Calculated properties

According to PBE, PdAuAl4 [R-3m] has a cell parameter a of 4.236 Å, a unit-cell edge length c of 20.88 Å, a mass per unit volume of 6.313 g/cm^3, a mean nearest-neighbour (NN) spacing of 2.565 Å, a minimum first-shell distance around Al of 2.538 Å and a maximum first-shell bond length around aluminum of 2.992 Å.
According to PBEsol, monoclinic Hf2TiGeO8 [P2/m, monoclinic] has a V/N of 11.1 Å³/atom.
According to r2SCAN, orthorhombic zinc tin nitride [Ima2, orthorhombic] (remark: doubtful) has a N(E) within ~0.2 eV of E_F of 0.022 states/eV per atom.
According to r2SCAN+rVV10, NaCaLaI6 [P312] has a m_h* (harmonic average over directions) of 0.887 m0.
According to PBE+D3(BJ), orthorhombic SiZr2GeO8 [Pmm2, orthorhombic] (at 2 gigapascals) has a V/N of 10.4 Å³/atom.
According to PBE+D3, cubic Sr3CdF8 [Pm-3m, cubic] has a min. optical phonon freq. at Γ (imag. as negative) of 39.99 cm^-1.
According to PBE, ZrTiO4 [I-4m2] (remark: without LO-TO splitting) has an ω_max(Γ) of 633 cm^-1. In experiments on ZrTiO4 (alloy, Pbcn), the highest zone-centre phonon is 799 cm⁻¹ (Raman spectroscopy).
According to optB88-vdW, Heusler MnNi2Ge [Fm-3m, cubic] (uniaxially strained by +3% along [001]) has a magnetization M of 0.93 μ_B/atom.
According to LDA, cubic CsSnCl3 [Pm-3m] has an isotropic Poisson ratio (VRH) of 0.351, a longitudinal sound speed in the polycrystalline material of 3.741 km s⁻¹, an isotropic aggregate V_S of 1.793 km s⁻¹ and a θ_D from elastic constants of 189.5 K.
According to PBE, monoclinic Ge5C3 [Cm, monoclinic] (+3% (001) biaxial strain) has a N(E) within ~0.2 eV of E_F of 0.114 states/eV per atom.
According to PW91, cubic hafnia has a ΔH_f of -3.58 eV/atom. Experiment gives HfO2 (monoclinic, P21/c) a formation enthalpy of -1145 kJ/mol.
At the SevenNet-l3i5 (machine-learned potential) level, IrCoNi2Si8 [P2/m] (remark: without LO-TO splitting) shows an ω_max(Γ) of 369 cm^-1.